## TiSi2O6 [C2]
GGA-PBE results
volume per atom: 15 A^3/atom

## ordered In1.5Al1.5N2P [Cm], fixed Ga3Al3N4P2 cell
GGA-PBEsol results
density of states N(E) averaged over approximately EF ± 0.4 eV: 0.066 states/eV per atom

## ordered InAs0.5Sb0.5 [P-4m2], fixed In2PSb cell
r²SCAN results
arithmetic mean of the Voigt and Reuss shear moduli: 24.98 GPa
Young's modulus E in the Hill approximation: 66.16 GPa
C11: 102.5 GPa
C12: 34.01 GPa
C13: 51.60 GPa
C33: 84.69 GPa

## Ba2Bi2O5 [P21/c], +2.4% isotropic strain within the (001) plane
HSE06@PBE results
theoretical smallest valence-to-conduction band gap at the same k-point: 2.984 eV

## layered perovskite O4RuSr2 [I4/mmm]
PW91 results
magnetic moment: 0.0 Bohr magnetons per atom

## YCo3AlSi [P6/mmm]
MACE-MPA-0 (machine-learned potential) results
formation energy from the elements: -0.6 eV/atom

## AuC2N2Rb [R-3], +1.6% isotropic strain within the (0001) plane
GGA-PBE results
volume per atom: 28 A^3/atom
expt.: unstrained AuC2N2Rb (C2/c): volume 22.07 Å³/atom (diffraction)

## Co2MgO3 [Cmc21]
GGA-PBEsol results
volume per atom: 11 A^3/atom

## B2 AgMg [Pm-3m]
vdW-DF-C09 results
formation energy from the elements: -0.3 eV/atom
expt.: formation enthalpy -36.9 kJ/mol (273 K, tin solution calorimetry)

## Ti2MnIr [P4/mmm]
PET-OMat-S (machine-learned potential) results
formation energy from the elements: -0.7 eV/atom

## AlAsGaN [P3m1]
GGA-PBE results
volume per atom: 17 A^3/atom

## 4H-CGe [P63mc], -1% isotropic strain within the (0001) plane
HSE results
theoretical smallest valence-to-conduction band gap at the same k-point: 4.710 eV

## MgZr2N3I [P4/mmm]
PET-OMAD-S (machine-learned potential) results
remark: without LO-TO splitting
highest optical phonon frequency at Γ: 646 cm⁻¹

## C2Ge3Pb3 [R3m]
revPBE results
volume per atom: 23 A^3/atom

## AgAu3Pd4 [C2/m], +1.5% isotropic strain within the (100) plane
EAM (force field) results
elastic strain energy: 2.883 meV per atom
mean in-plane stress σ∥ (positive = tensile): 1.883 GPa

## AsIMg2 [P3m1], -0.75% isotropic strain within the (10-10) plane
PET-OMat-S (machine-learned potential) results
elastic strain energy: 0.847 meV per atom
mean in-plane stress σ∥ (positive = tensile): -0.666 GPa

## ordered In0.625Ga0.375S [P3m1]
MACE-MPA-0+D3(BJ) (machine-learned potential) results
remark: without LO-TO splitting
highest optical phonon frequency at Γ: 317 cm⁻¹

## CdPbS2 [P3m1], fixed PbCdSe2 cell
GGA-PBEsol results
CBM effective mass: 0.32 m0

## h-MgO, +2.25% uniaxial deformation along [0001]
GW (G₀W₀@PBE) results
theoretical smallest valence-to-conduction band gap at the same k-point: 5.326 eV
expt.: unstrained MgO (Fm-3m): band gap 7.6 eV

## CoCu5Sn6 [R-3], -3% isotropic strain within the (0001) plane
SevenNet-l3i5 (machine-learned potential) results
volume per atom: 18 A^3/atom

## ordered GaTe0.5S0.5 [P4/mmm], at 1 GPa
GGA-PBE results
volume per atom: 22 A^3/atom

## AsNb [I41md], fixed NbP cell
PET-OMat-S (machine-learned potential) results
remark: without LO-TO splitting
highest optical phonon frequency at Γ: 327 cm⁻¹
expt.: unstrained AsNb (non-centrosymmetric body-centred tetragonal (AsNb type), I41md): highest zone-centre phonon 268.2 cm⁻¹ (single crystal, 300 K, polarized micro-Raman)

## S4SnZr [P2/m], +2% uniaxial deformation along [001]
PBE+D3(BJ) results
first-shell S bond distance (max.): 2.660 Å
mean transverse normal strain: -0.519 %

## ordered Nb0.5Ta0.5VO4 [Pm], +1.5% biaxial (001) strain at constant perpendicular cell length
MACE-MPA-0 (machine-learned potential) results
elastic strain energy: 5.783 meV per atom
mean in-plane stress σ∥ (positive = tensile): 5.120 GPa